DFT results

Sr3Al2N4 (space group Pnna), (101) surface; DFT (r2SCAN); surface energy per unit area 1.16 J m-2
zinc-blende CaTe; r²SCAN+rVV10; ρ 3.19 g/cm^3; cohesive energy per atom 3.96 eV per atom [expt.: CaTe (B1, Fm-3m): density = 4.33 g/cm³; CaTe (Fm-3m): cohesive energy = 662 kJ/mol (heats of formation)]
lithium tantalum nitride (LiTa2N3) (space group Pnma); DFT (r2SCAN); ρ 11.24 g/cm^3; decomposition energy ΔE_d (compound minus competing phases) -7 meV atom⁻¹; cohesive energy per atom 6.66 eV per atom
RbZr10O4N8 (space group P2/m); DFT (r2SCAN); mean atomic volume 13.7 Å³ per atom
Ni9Be3Si4 (space group Pm-3m); DFT (r2SCAN); E_form -0.48 eV per atom
LuTe3 (space group P-1); r²SCAN+rVV10; net magnetization 0.00 μB/atom
strontium calcium aluminum carbide (SrCa2Al6C6) (space group P-31m); DFT (r2SCAN); shear modulus of elasticity 113 GPa; Young's modulus E 262 GPa
Sr2SnSiN4 (space group I-4); DFT (r2SCAN); computed VBM–CBM gap 2.87 eV
zirconium nitride (Zr11N16) (space group P-4); DFT (r2SCAN); E_form -1.57 eV per atom
RhCuAl2 intermetallic (space group Fm-3m); r²SCAN+rVV10; E_form -0.66 eV per atom
K6LaIrTa6O21 (space group R-3); r²SCANh; computed band gap with SOC 2.19 eV; ρ 7.48 g/cm^3; decomposition energy ΔE_d (compound minus competing phases) -3 meV atom⁻¹
Be4Al2O7 (space group C2221); DFT (r2SCAN); mean atomic volume 7.9 Å³ per atom
BaCeO(O2)2 (space group Pmmm); DFT (r2SCAN); mean atomic volume 14.1 Å³ per atom
gallium aluminum oxide (GaAl3O6) (space group C2/m); DFT (r2SCAN); shear modulus of elasticity 104 GPa; Young's modulus E 266 GPa
W4SiTe8 (space group F-43m); r²SCAN+rVV10; bulk modulus B_0 78 GPa
NaCuTiO3 (space group C2/m); DFT (r2SCAN); bulk modulus B_0 56 GPa
Co8ZnAl7 (space group Pm-3m); DFT (r2SCAN); shear modulus of elasticity 127 GPa; Young's modulus E 303 GPa
nickel titanium oxide (NiTi11O24) (space group Immm); hybrid DFT (HSE06); E_form -2.95 eV per atom
BaLa2ZnSe5 (space group I4/mcm); r²SCAN+rVV10; ρ 5.99 g/cm^3; decomposition energy ΔE_d (compound minus competing phases) 1 meV atom⁻¹; cohesive energy per atom 4.91 eV per atom
Bi2SF4 (space group Cmcm); r²SCAN+rVV10; ρ 7.90 g/cm^3; decomposition energy ΔE_d (compound minus competing phases) 64 meV atom⁻¹; cohesive energy per atom 3.75 eV per atom
BeB2ON2 (space group Cmc21); DFT (r2SCAN); ρ 3.30 g/cm^3; decomposition energy ΔE_d (compound minus competing phases) 197 meV atom⁻¹; cohesive energy per atom 6.48 eV per atom
yttrium magnesium tantalum oxide (YMg2TaO6) (space group Pc); DFT (r2SCAN); electronic dielectric constant 3.96; frequency of the lowest Γ-point optical mode 84 cm-1; max. Gamma-point phonon frequency (incl. LO/TO splitting) 799 cm-1
actinium carbide (AcC9) (space group P-3m1); r²SCAN+D4; E_form -0.07 eV per atom
sodium phosphide (Na2P) (space group P-6m2), (0001) surface plane; DFT (r2SCAN) (remark: on the first side of (0001), O next to Na, H to P); H2O dissociated-state energy with the fragments next to each other (r2SCAN meta-GGA) -1.85 eV
NdAlO3 perovskite (space group R-3c); hybrid DFT (HSE06) (remark: 4f levels left out); computed smallest direct gap 5.79 eV; computed band gap with SOC 5.71 eV
RaHfN2 (space group R-3m); r²SCAN+rVV10; ρ 11.09 g/cm^3; decomposition energy ΔE_d (compound minus competing phases) 278 meV atom⁻¹; cohesive energy per atom 5.74 eV per atom
minrecordite CaZn(CO3)2; DFT (r2SCAN); bulk modulus B_0 106 GPa
Co3NiPd2 intermetallic (space group Pm), (010) surface plane, slab: large; RPBE; DFT (RPBE) adsorption energy for O* 0.33 eV
CaScBO4 (space group Pnma); an estimate of Ce³⁺'s light (PBEsol ΔSCF and a learned potential's force constants, scaled to measurement); estimated photon energy of 5d → 4f emission from trivalent cerium 3.11 eV
CsBe2Al7V2O18 (space group R-3m); DFT (r2SCAN); ρ 3.64 g/cm^3; cohesive energy per atom 6.14 eV per atom
Pm31ZnN31S (space group Cm); HSEsol (remark: 4f levels left out); computed VBM–CBM gap 0.90 eV
calcium bismuth oxide (Ca2Bi2O7) (space group Imma); G0W0@r²SCAN (with r²SCAN's spin-orbit coupling added); computed E_g^dir (G0W0+SOC) 2.18 eV; computed G₀W₀+SOC gap difference E_g(direct) − E_g(fundamental) 0.00 eV